Computed values

Task: estimate the r2SCAN result for GeTcO$_{4}$ in P2$_{1}$/c.
Answer: volume 10.2 Å³ per atom

Measurements on Fe2Mo3O8 (P63mc) find a volume of 11.16 Å³/atom (diffraction).
Q: What does r2SCAN+U give for kamiokite (Fe$_{2}$Mo$_{3}$O$_{8}$)?
A: The volume is 11.3 Å³ per atom.

Task: estimate the r2SCAN result for Gd$_{2}$RuO$_{5}$ in C2/c.
Answer: volume 13.2 Å³ per atom

As measured, InVO4 (Cmcm) has a volume of 13.53 Å³/atom (diffraction).
Q: What does r2SCANh give for InVO$_{4}$-V?
A: The volume is 10.9 Å³ per atom.